In experiments on unstrained SiC (R3m), the volume is 10.35 Å³/atom (diffraction). Within PBE+D3(BJ)-ATM, SiC (carborundum) (I4̄m2) ((001) plane strained biaxially by +1%) is found to have a V/N of 10.6 Å³ per atom.
Within AM05, rhodium zinc germanide (Rh₂ZnGe₃) (Fmm2) is found to have a V/N of 15.3 Å³ per atom.